{"formula": "BaSnS2", "sg": "P21/c", "xc": "PBEsol", "ΔEf [eV/atom]": -1.34}
{"formula": "hexagonal Pd2Ge", "xc": "B3LYP", "total magnetic moment per atom [μB per atom]": 0.00}
{"formula": "B1 CrN", "xc": "PBEsol, harmonic, on the crystal relaxed again in that", "remark": "relaxed again into space group Pmmn", "Γ-point TO mode frequency [1/cm]": 551}
{"formula": "IrSn2", "sg": "Fm-3m", "xc": "PBEsol", "volume [Å³/atom]": 21.3, "experiment": "volume = 21.22 Å³/atom (diffraction)"}